Crystal; Space group; measured; Functional; Result
zabuyelite (Li₂CO₃); C2/c; a = 8.361, b = 4.977, c = 6.196 Å (298 K, neutron powder diffraction, on the paper's own axes); PBE; "a-axis lattice constant 8.364 Å; b 5.013 Å; cell parameter along the c axis 6.344 Å; lattice angle β 114.06 °"
Lu₅Sn₃; P6₃/mcm; -; r²SCANh; "a-axis lattice constant 8.721 Å; cell parameter along the c axis 6.369 Å"
δ-MoN; P63mc; a = 5.725, c = 5.608 Å (hexagonal, N superlattice); revPBE+D3; "a-axis lattice constant 5.664 Å; cell parameter along the c axis 5.630 Å"
CaZn₂P₂; P3̄m1; a = 4.038, c = 6.836 Å (diffraction); vdW-DF2; "a-axis lattice constant 4.135 Å; cell parameter along the c axis 7.016 Å"